[r2SCAN meta-GGA] orthorhombic SrCuO2: maximum first-shell bond length around oxygen = 1.968 Å
[optPBE-vdW] Ga4Al2AsP5 (Cm): direction-averaged hole mass mh (harmonic mean) = 0.287 m0, formation energy referenced to the Cmc21 phases of Ga2AlP3 and Ga2AlAs3 = 6.926 meV/atom
[PBEsol+SOC] RhIr2 (I4/mmm), lattice parameters set to RhCu2 values: near-Fermi-level density of states (DOS, window half-width ≈ 0.2 eV) = 0.862 states/eV per atom
[DFT (PBEsol)] HfZr5C3N3 (P3m1), lattice parameters set to HfNb5C3N3 values: phonon-induced electrical resistivity parallel to the basal plane at room temperature = 21.62 μΩ·cm, ρph(300 K) along c = 15.87 μΩ·cm, λe-ph = 0.320, 300 K electron mean free path = 10.52 nm
[PBEsol+DMFT] WMoS3Se (P3m1), P = 4 GPa: maximum PM-phase persistent d-shell moment = 0.062 μB, max. instantaneous d moment = 1.724 μB
[AM05] TiNiGe (P-6m2), on the lattice of TiIrGe (remark: doubtful): magnetic moment = 0.00 μ_B/atom
[SevenNet-0 (machine-learned potential)] Sb2CrO2Se3 (I4/mmm): volume per atom = 18.3 Å³/atom
[r2SCAN meta-GGA] BaPtInSn2 (Imm2), +1.6% isotropic strain within the (001) plane (remark: without LO-TO splitting): highest Γ-point phonon frequency = 166 cm⁻¹
[PET-OMAD-S+D3(BJ) (machine-learned potential)] LN-type ZnSnO3: volume per atom = 11.1 Å³/atom
[GFN1-xTB (tight binding)] rhombohedral graphite (C) (R-3m), -1.6% biaxial strain in the (0001) plane: volume per atom = 8.3 Å³/atom [measured: unstrained C (R-3m): volume 8.74 Å³/atom (diffraction)]
[r2SCAN+D3(BJ)] TiZr2S3Se3 (P3m1): direction-averaged hole mass mh (harmonic mean) = 0.231 m0
[PET-OMAD-S (machine-learned potential)] B2Al2NP3 (C2): frequency of the lowest Γ-point optical mode (negative values denote imaginary frequencies) = 208.3 cm⁻¹
[HSE06 hybrid DFT] InPO4 (I41/amd): calculated direct gap Eg,dir = 5.160 eV
[DFT (PBEsol)] LiTiIrSi (F-43m): calculated band gap = 0.94 eV
[DFT (PBEsol)] CaF2-type CoSi2, +3% isotropic strain within the (110) plane: near-Fermi-level density of states (DOS, window half-width ≈ 0.2 eV) = 0.363 states/eV per atom, Fermi velocity averaged over the Fermi surface = 6.949 10⁵ m/s, unscreened plasma energy averaged over polarisation directions = 6.215 eV, ⟨ρλ⟩ (orientational average) = 9.496 10⁻¹⁶ Ω m², E(ε) − E(0) = 19.61 meV/atom, mean in-plane stress σ∥ (positive = tensile) = 7.330 GPa [measured: unstrained CoSi2 (Fm-3m): plasma energy 5.8 eV (optical)]
[rVV10] ZnSc2GeO6 (P-3m1): elastic tensor component C44 = 30.73 GPa, Hill-averaged Poisson ratio = 0.401